First-principles data

tetragonal FeCo$_{2}$Pd intermetallic (P4mm); PET-OMat-S (machine-learned potential); bulk modulus: 166 GPa
orthorhombic indium aluminum arsenide InAl$_{2}$As$_{3}$ (C222), ε_[010] = -1.6%, uniaxial; LDA; calculated band gap: 0.97 eV
trigonal VMoS$_{3}$Se (P3m1); LDA; volume: 17.2 Å³/atom
trigonal platinum zirconium selenide Pt$_{4}$ZrSe$_{10}$ (P$\bar{3}$m1); LAK; density of states within about 0.4 eV of the Fermi level: 0.139 states/eV per atom
rhombohedral lanthanum zirconium oxide La$_{4}$Zr$_{3}$O$_{12}$ (R$\bar{3}$), (10$\bar{1}$0) plane strained biaxially by +0.8%; PBE; volume: 14.2 Å³/atom
rhombohedral ordered Ge$_{0.875}$Si$_{0.125}$ (R3); r²SCAN (remark: doubtful: it includes the strain energy of another functional's geometry); formation energy: 0.18 eV/atom
monoclinic Pt$_{3}$NiGeSi$_{3}$ (Pm), ε_[100] = -1%, uniaxial; PBEsol; lattice constant a: 5.435 Å; lattice constant b: 3.582 Å; lattice constant c: 5.920 Å; density: 11.54 g/cm³; mean distance to the nearest neighbour: 2.376 Å; shortest distance from Ge to its first shell of neighbours: 2.382 Å
Pb2SnI6 (P3m1), +3% biaxial strain in the (0001) plane; rev-vdW-DF2; volume: 43.1 Å³/atom
orthorhombic ordered SnS$_{0.75}$Se$_{0.25}$ (Imm2), using the Pb$_{4}$S$_{3}$Se cell parameters; rev-vdW-DF2 (remark: doubtful); mean electron effective mass: 0.17 m_e
monoclinic Zr$_{2}$TiGeO$_{8}$ (Cm), (100) plane strained biaxially by +1%; rigid-ion Morse (force field); volume: 13.5 Å³/atom
WZ AlAs, shear strain of +1.5% between the [0001] and [11$\bar{2}$0] directions; PBEsol; lowest optical phonon at the zone centre (negative if imaginary): 67.03 cm⁻¹; mean electronic relative permittivity: 9.588; vs measured: unstrained AlAs (sphalerite, F-43m): electronic permittivity 8.16 (extrapolated to high frequency)
SnSSe, sheet; r²SCAN (remark: doubtful); electron affinity: 5.40 eV
orthorhombic titanium silicide TiSi (Cmmm), (001) plane strained biaxially by +3%; PET-OMat-S (machine-learned potential); volume: 15.1 Å³/atom
Pt2Si (I4/mmm), +3.6% biaxial strain in the (110) plane, other dimensions held; MACE-MPA-0 (machine-learned potential) (remark: doubtful); energy relative to the unstrained cell: 45.47 meV/atom; mean in-plane stress, positive in tension: 11.82 GPa
InAl5P6 (Cm), -2% uniaxial strain along [010]; PBE; calculated smallest direct gap: 1.899 eV
trigonal gallium aluminum nitride GaAl$_{2}$N$_{3}$ (P3m1); GW (G0W0 from LDA); calculated band gap: 4.41 eV; vs measured: GaAl2N3 (alloy, P63mc): band gap 4.87 eV (film, optical transmittance and reflectance)